DFT results

Q: What does LDA give for Cu2Pt2AsPS4 [Cm]?
A: The atomic volume is 16.4 Å³/atom.

Task: estimate the r2SCAN result for ordered WTiGe0.5Si3.5 [P4mm].
Answer: atomic volume 13.9 Å³/atom

Q: What does AM05 give for spinel Mg2SiO4?
A: The atomic volume is 9.4 Å³/atom.
As measured, it has a volume of 9.36 Å³/atom (diffraction).

Q: What does AM05 give for Sc2S [P4/nmm]?
A: The atomic volume is 20.1 Å³/atom.

Task: estimate the HSE06 result for TiTe2 [Pbcn].
Answer: atomic volume 27.0 Å³/atom
Experiment gives TiTe2 (P-3m1) a volume of 26.76 Å³/atom (diffraction).

Task: estimate the LDA result for ordered Mg0.5Zn0.5S [R3m].
Answer: atomic volume 20.1 Å³/atom

Task: estimate the SCAN+rVV10 result for LiCl [F-43m].
Answer: atomic volume 19.8 Å³/atom
When LiCl (Fm-3m) is measured, the volume is 17.00 Å³/atom (diffraction).

Task: estimate the MACE-MPA-0 (machine-learned potential) result for MoZr3 [P4/nmm].
Answer: atomic volume 21.1 Å³/atom